cubic YH3 (Fm-3m), +1.2% (001) biaxial strain | PBEsol | average volume per atom 8.3 Å³ per atom [measured: unstrained YH3 (P-3c1): volume = 9.57 Å³/atom (diffraction)]
monoclinic Ga2AlAs2Sb (Cm) | PET-MAD-S 1.6 (machine-learned potential) | average volume per atom 24.8 Å³ per atom
Zn4S3Se (P3m1), +2% uniaxial strain along [0001] | LDA | average volume per atom 19.5 Å³ per atom
orthorhombic ZrTa2NbN4 (Cmmm), at 1.5 GPa | r2SCAN | average volume per atom 10.9 Å³ per atom
hexagonal TlSe (P63/mmc), +1% (0001) biaxial strain | r2SCAN | average volume per atom 33.6 Å³ per atom [measured: unstrained TlSe (I4/mcm): volume = 28.02 Å³/atom (diffraction)]
cubic MnRhNiSn (F-43m), +1% (111) biaxial strain | PBEsol | average volume per atom 14.4 Å³ per atom
Pb2MgSSe2 (Immm) | PBE | average volume per atom 26.7 Å³ per atom
cubic K2CuBiI6 (Fm-3m) | PET-OMAD-S (machine-learned potential) | average volume per atom 39.1 Å³ per atom
LiCrO2 (C2/m) | PET-OMat-S+D3(BJ) (machine-learned potential) | average volume per atom 8.9 Å³ per atom [measured: LiCrO2 (R-3m): volume = 8.76 Å³/atom (diffraction)]
cubic Hf2SiN4 (Fd-3m), +2% (111) biaxial strain | r2SCAN | average volume per atom 11.8 Å³ per atom
trigonal InSc2AlN4 (P3m1) | PET-OMAD-S (machine-learned potential) | average volume per atom 13.5 Å³ per atom
tetragonal ZrS2 (P42/nmc) | PBE | average volume per atom 20.8 Å³ per atom
B2 KCl (Pm-3m) | r2SCAN | average volume per atom 26.7 Å³ per atom [measured: KCl (Fm-3m): volume = 30.94 Å³/atom (diffraction)]
KFeSe2 (C2/c), +1.5% biaxial strain in the (001) plane | PET-OMat-S (machine-learned potential) (remark: not the ground state) | average volume per atom 28.6 Å³ per atom
orthorhombic TiTa (Cmmm) | PET-MAD-S 1.6 (machine-learned potential) (remark: doubtful: it relaxed to a cell whose proportions differ from the given one's by over 8%) | average volume per atom 17.6 Å³ per atom
monoclinic TiNiTe4 (P2/m) | PBE | average volume per atom 26.8 Å³ per atom
tetragonal ordered Ni3Ge0.5Si0.5 (P4/mmm), -1.2% (001) biaxial strain | PBEsol | average volume per atom 10.5 Å³ per atom
wurtzite GaN | PET-MAD-S 1.6+D3(BJ) (machine-learned potential) | average volume per atom 11.3 Å³ per atom [measured: volume = 11.52 Å³/atom (diffraction)]
tetragonal ZnSe (P4/nmm), +1.5% (001) biaxial strain | PBEsol+D3(BJ)-ATM | average volume per atom 20.3 Å³ per atom [measured: unstrained ZnSe (F-43m): volume = 22.76 Å³/atom (diffraction)]
KAgO (I4/mmm) | PET-OMAD-S+D3(BJ) (machine-learned potential) | average volume per atom 20.4 Å³ per atom [measured: volume = 22.40 Å³/atom (diffraction)]
rhombohedral AlGaCO (R3m), at 10 GPa | PBEsol | average volume per atom 11.1 Å³ per atom
trigonal Au4Ag5Sn3 (P3m1), -1.2% (0001) biaxial strain | PET-OMat-S (machine-learned potential) | average volume per atom 19.6 Å³ per atom
trigonal ordered Ga0.5Al0.5Sb (P3m1) | PBE+D3(BJ) | average volume per atom 29.3 Å³ per atom
GaScN2 (P3m1) | revPBE | average volume per atom 13.4 Å³ per atom